trigonal Al2InN3 (P3m1) by PBE (remark: doubtful) => ε∞ (isotropic average) 5.771
alpha-cristobalite-like CO2 (P41212), -2.4% biaxial strain in the (001) plane by LDA => ε∞ (isotropic average) 3.325, orientationally averaged refractive index in the long-wavelength limit 1.823, birefringence (ne − no) 0.033 [experiment: unstrained CO2 (solid, Pa-3): refractive index = 1.41 (at 589 nm)]
trigonal ZnCaO2 (P3m1), -4.5% biaxial strain parallel to (11-20) by r²SCAN => ε∞ (isotropic average) 3.841, orientationally averaged refractive index in the long-wavelength limit 1.960
rock-salt thallous iodide, +0.5% biaxial strain parallel to (001) by LDA => ε∞ (isotropic average) 5.767 [experiment: unstrained TlI (Cmcm): electronic permittivity = 7.7 (square of refractive index, labelled sodium D line)]
KCl (Fm-3m), on the lattice of RbCl by PBE => ε∞ (isotropic average) 2.151, orientationally averaged refractive index in the long-wavelength limit 1.467, birefringence (ne − no) 0.000 [experiment: unstrained KCl (cubic, Fm-3m): refractive index = 1.4903 (at 589 nm, 293 K); unstrained KCl (phase not stated): electronic permittivity = 2.2 (at 5 K or lower)]
alpha-caesium chloride (Pm-3m) by PBEsol => ε∞ (isotropic average) 2.974 [experiment: electronic permittivity = 2.6 (square of refractive index)]
monoclinic Zn2Mg5O7 (C2/m), ε = +4.5% along [010], all other strain components zero by r2SCAN+D4 => ε∞ (isotropic average) 3.482, orientationally averaged refractive index in the long-wavelength limit 1.866
wurtzite magnesium monoxide by PBE+D3(BJ) => ε∞ (isotropic average) 3.023 [experiment: MgO (rocksalt, Fm-3m): electronic permittivity = 2.95 (single crystal, 295 K, infrared reflectance)]